ThOsP [#129] by r2SCAN -> V/N 19.9 A^3/atom
Zn(OH)2 [P-3m1] by r2SCAN+D4 -> V/N 8.0 A^3/atom; vs measured: Zn(OH)2 (P212121): volume 10.65 Å³/atom (50 K, diffraction)
BaPtBi [P63/mmc] by PBEsol -> V/N 30.4 A^3/atom
BaAu2O4 [#88] by r2SCAN+rVV10 -> V/N 15.1 A^3/atom; vs measured: volume 15.14 Å³/atom (diffraction)
BaZnGaSn2 [#107] by r2SCAN -> V/N 26.1 A^3/atom
Sr2YPaO6 [#225] by r2SCAN -> V/N 16.5 A^3/atom
Ra2Ba3Ge3 [#69] by r2SCAN -> V/N 39.6 A^3/atom
SrZnI4 [#121] by r2SCAN+rVV10 -> V/N 39.3 A^3/atom
K3Ba3AsP2 [#189] by r2SCAN+rVV10 -> V/N 33.0 A^3/atom
TcIr2 [#10] by r2SCAN -> V/N 14.2 A^3/atom
YScAs2 [#166] by r2SCAN -> V/N 22.6 A^3/atom
Zr3Te2 [I4/mmm] by r2SCAN+D4 -> V/N 26.0 A^3/atom
K2TlAgF6 [#146] by r2SCAN -> V/N 18.3 A^3/atom
SrAuH [#187] by r2SCAN -> V/N 22.2 A^3/atom
CrTh2N3 [#71] by r2SCAN -> V/N 14.6 A^3/atom
Li3AuSe2 [#167] by r2SCAN+rVV10 -> V/N 19.2 A^3/atom